First-principles data

[DFT-r2SCAN] AuAgPb₃ (C2), uniaxial [001] strain of -1.5%: longest distance from Pb to its first shell of neighbours = 3.763 Å, mean transverse strain = 0.894 %
[DFT-PBE] SrPbSn2O6 (I-42m), -1% uniaxial strain along [001]: energy relative to the unstrained cell = 0.834 meV/atom, uniaxial stress, positive in tension = -2.016 GPa
[SCAN] Ag2CoAl (P3m1), at 2.5 GPa: density of states within about 0.2 eV of the Fermi level = 0.456 states/eV per atom, mean Fermi velocity = 5.104 10⁵ m/s, spin polarisation near the Fermi level = -26.60 %, largest spin moment on one atom = 1.528 μB
[DFT-r2SCAN] HfTiO₄ (Cm), (010) biaxial strain, ε = +3%: volume = 13.7 Å³ per atom
[DFT (LDA)] BaCdAsF (P4/nmm): hole mass (harmonic mean over directions) = 0.333 m_e
[DFT-PBE] Pb₈Cd₂S₅Te₅ (Cm): shortest distance from Cd to its first shell of neighbours = 2.616 Å, longest distance from Cd to its first shell of neighbours = 2.929 Å
[DFT-r2SCAN] Hf₃ZrO₈ (Cmmm): lattice constant a = 7.139 Å, lattice constant b = 10.10 Å, lattice constant c = 3.570 Å, density = 9.742 g/cm³, mean distance to the nearest neighbour = 2.180 Å
[HSEsol] SrPbZr₂O₆ (Amm2): calculated band gap = 4.44 eV
[DFT (LDA)] GaAl₂N₃ (Immm): hole mass (harmonic mean over directions) = 0.686 m_e
[DFT-PBEsol] ScGaB₂N₄ (Amm2), uniaxial [010] strain of +1%: energy relative to the unstrained cell = 0.878 meV/atom, uniaxial stress, positive in tension = 3.337 GPa
[DFT (LDA)] ZrTa3Si4 (Pmm2): volume = 15.9 Å³ per atom
[DFT-PBEsol] GaBi (F-43m), lattice parameters set to GaSb values: bulk modulus = 67 GPa
[revPBE] fcc Co: density of states within about 0.2 eV of the Fermi level = 1.204 states/eV per atom, mean Fermi velocity = 3.664 10⁵ m/s, spin polarisation near the Fermi level = -74.57 %, shear modulus (Hill average) = 95.39 GPa, Young's modulus (Hill average) = 246.6 GPa, elastic constant C11 = 272.5 GPa [measured: Young's modulus 199.7 GPa (β (fcc), 298 K), C11 225 GPa (298 K); Co (P63/mmc): shear modulus 80 GPa (298 K)]
[DFT-PBEsol] BaPbZr₂O₆ (Cm), (100) biaxial strain, ε = -2.25%: lattice constant a = 6.064 Å, lattice constant b = 5.749 Å, lattice constant c = 8.141 Å, density = 7.290 g/cm³, mean distance to the nearest neighbour = 2.142 Å, shortest distance from Zr to its first shell of neighbours = 2.026 Å
[GFN1-xTB (tight binding)] rocksalt GeC: volume = 10.6 Å³ per atom
[DFT-PBEsol] NaW₂O₄ (Fd-3m): volume = 11.8 Å³ per atom
[DFT-PBE] ZrTi2Zn2Sn2 (Fmmm), -3% biaxial strain in the (010) plane, other dimensions held (remark: doubtful: the average over energy may be far from the value at the Fermi level itself, and can even change the other way): density of states within about 0.2 eV of the Fermi level = 0.696 states/eV per atom
[LDA+U] BaCuO₂ (Pmma) (remark: doubtful: it includes the strain energy of another functional's geometry): energy relative to the Cmcm structure = 70.07 meV/atom
[DFT-PBE] cubic Ag2O (Pn-3m) (remark: doubtful): longitudinal speed of sound in a polycrystal = 3.292 km/s, transverse speed of sound in a polycrystal = 0.393 km/s, elastic Debye temperature = 50.32 K [measured: Debye temperature 90 K]
[rSCAN] VPdGe (P4/nmm): calculated band gap = 0.00 eV
[DFT-PBEsol] AlVGe₂ (R3m), at p = 20 GPa: volume = 13.5 Å³ per atom
[DFT-PBE] PdPtSbSn (P3m1), lattice parameters set to PdPtSbBi values: calculated band gap = 0.00 eV
[r2SCAN+SOC] Hf₂NbTiSi₄ (Pm) (remark: doubtful: it includes the strain energy of another functional's geometry): formation energy = -0.77 eV per atom
[WC] Mg₃SSeTe (P3m1), at p = 0.5 GPa: mean electron effective mass = 0.20 electron masses